* CO2 (Pbcn, No. 60), pressurized to 4 GPa: LDA average volume per atom 10.2 Å³ per atom; vs experiment: CO2 (Pa-3) at ambient pressure: volume 14.82 Å³/atom (150 K, diffraction)